Calculated properties

[TASK] half-Heusler ZrNiSn (F-43m), +1% biaxial strain in the (001) plane: calculated E_g = 0.6 eV [lab value: unstrained ZrNiSn (F-43m): band gap 0.46 eV (activation of high-temperature resistivity)]
[HSE06@PBE] ordered Mg0.375Zn0.625O (Pm), +2% biaxial strain in the (001) plane: calculated E_g = 3.2 eV
[r²SCAN0] YTaO4 (P-4m2): calculated lowest direct band-gap energy E_dir = 5.389 eV [lab value: YTaO4 (C2/c): optical gap 5.0 eV (single crystal, absorption edge from Tauc plots of polarized transmittance)]
[DFT (PBE)] Zn2GaAl3O8 (Cm): atomic volume = 10 A^3/atom